Simulation summary

Within MACE-MPA-0 (machine-learned potential), magnesium metasilicate ilmenite (sheared by +6.75% between the [11-20] and [0001] axes) (remark: without LO-TO splitting) is found to have a highest-frequency Γ mode without LO–TO splitting of 789 1/cm. Experiment gives unstrained MgSiO3 (R-3) a highest zone-centre phonon of 802 cm⁻¹ (powder, 293 K, Raman spectroscopy).

Within DFT-r2SCAN, K2PtSe2 (Immm, #71) (sheared by +2.25% between the [100] and [010] axes) (remark: without LO-TO splitting) is found to have a highest-frequency Γ mode without LO–TO splitting of 216 1/cm.

Within DFT-PBEsol, NaZn2AlS4 (I-42m, #121) (remark: without LO-TO splitting) is found to have a highest-frequency Γ mode without LO–TO splitting of 441 1/cm.

Within DFT-r2SCAN, Zn2Sc6O (Fm-3m, #225) (remark: without LO-TO splitting) is found to have a highest-frequency Γ mode without LO–TO splitting of 437 1/cm.